Computed values

MgTeMoO6 (P21212) | rev-vdW-DF2 | volume per atom 13.2 Å3/atom [measured: volume = 13.12 Å³/atom (296 K, diffraction)]
RuPd4NiSi3 (Amm2) | HSE06 hybrid DFT | volume per atom 13.4 Å3/atom
MnNF (Pmn21), at 8 GPa | r2SCAN meta-GGA | volume per atom 9.5 Å3/atom
ZrMnPt2 (Pmmm) | GGA-PBEsol (remark: not the ground state) | volume per atom 15.4 Å3/atom
Sc2CuIn3 (P3m1) | N12 | volume per atom 20.7 Å3/atom
Pb4H6Cl10Si4 (P-1), at 4.5 GPa | r²SCAN+D3(BJ) | volume per atom 19.6 Å3/atom
VSn2S6 (R-3) | rVV10 | volume per atom 21.8 Å3/atom
C8H16N2O8S2 (P-1), uniaxial strain ∥ [001]: -0.5% | rVV10 | volume per atom 9.0 Å3/atom [measured: unstrained C8H16N2O8S2 (P-1): volume = 9.32 Å³/atom (295 K, diffraction)]
Nb2Co3Cu (R-3m) | HSE12 | volume per atom 12.6 Å3/atom
Ca6Cd2N (Fm-3m) | GGA-PBEsol | volume per atom 27.6 Å3/atom
Sr3Bi2 (R-3c) | GGA-PBEsol | volume per atom 44.8 Å3/atom
Nb4RuAlC2 (P-6m2) | r2SCAN meta-GGA | volume per atom 14.2 Å3/atom
ZrPd2In (P4/mmm) | GGA-PBEsol | volume per atom 18.0 Å3/atom
MgLu2SiO6 (R-3) | r²SCAN+rVV10 | volume per atom 10.0 Å3/atom
Cu3AsCl3 (Pm) | r2SCAN meta-GGA | volume per atom 21.2 Å3/atom
PbZrO3 (P21/m), +2.4% uniaxial strain along [010] | GGA-PBEsol | volume per atom 13.9 Å3/atom [measured: unstrained PbZrO3 (Pbam): volume = 14.25 Å³/atom (300 K, diffraction)]
W2MoS2Se2Te2 (P3m1), -3% biaxial strain in the (0001) plane | r²SCAN+D3(BJ) | volume per atom 20.6 Å3/atom
RuGa2 (Fddd), (001) biaxial strain, ε = -0.5% | MS1 | volume per atom 13.8 Å3/atom
FeNi3 (I4/mmm) | HSE03 | volume per atom 11.3 Å3/atom [measured: FeNi3 (Pm-3m): volume = 11.14 Å³/atom (diffraction)]
CaAg (Pm-3m) | r2SCAN meta-GGA | volume per atom 25.0 Å3/atom [measured: CaAg (Cmcm): volume = 27.05 Å³/atom (diffraction)]
Ca2FeBiO6 (C2/m) | PET-OMat-S (machine-learned potential) (remark: not the ground state) | volume per atom 13.0 Å3/atom
Li12As2BiP (Imm2) | PET-OMAD-S (machine-learned potential) | volume per atom 16.5 Å3/atom
NbSi7C8 (P3m1) | r2SCAN meta-GGA | volume per atom 10.8 Å3/atom
HfReSe3Te (P3m1) | vdW-DF | volume per atom 26.7 Å3/atom
V2MoNi (P4/mmm), at 1.5 GPa | PET-OMat-S (machine-learned potential) | volume per atom 13.3 Å3/atom
Rh3Au5 (I-4m2) | GGA-PBEsol | volume per atom 15.6 Å3/atom
tetragonal CHN | HSE06+D3 | volume per atom 13.9 Å3/atom
Sc3Se2S2 (C2/m) | GGA-PBEsol | volume per atom 21.5 Å3/atom
Pd5Ag2As (I4/mmm) | GGA-PBEsol | volume per atom 15.1 Å3/atom
CrAl12 (Im-3) | GGA-PBEsol | volume per atom 16.0 Å3/atom
Y3RhAgPdGa3 (P-6), uniaxial strain ∥ [11-20]: +0.75% | HSE06 hybrid DFT | volume per atom 19.9 Å3/atom
ZnTl3AsSe4 (P1) | HSE06 hybrid DFT | volume per atom 29.4 Å3/atom